Crystal & Symmetry & Case & Functional & Remark & Volume [Å³ per atom] & measured \\
\hline
Co2CeCaO6 & R32 & P = 2 GPa & PBEsol & - & 10.1 & - \\
alpha-quartz SiO2 & P3221 & -1% biaxial strain in the (0001) plane & BKS (force field) & - & 12.5 & unstrained SiO2 (P3221): volume = 12.56 Å³/atom (diffraction) \\
GeVCSn & P3m1 & - & PET-OMat-S (machine-learned potential) & not the ground state & 18.6 & - \\
CaH2GeO4 & I-42d & - & PBEsol & - & 10.2 & - \\
PbSi5C6 & P3m1 & +0.8% (10-10) biaxial strain & PBEsol & - & 11.6 & - \\
InAlP2 & P-4m2 & - & PBEsol+D3(BJ) & - & 22.5 & - \\
C54 titanium disilicide & Fddd & - & PET-OMat-S (machine-learned potential) & - & 14.1 & volume = 14.14 Å³/atom (diffraction) \\
GeSc2Se2Te2 & Imm2 & - & PBEsol & - & 25.4 & - \\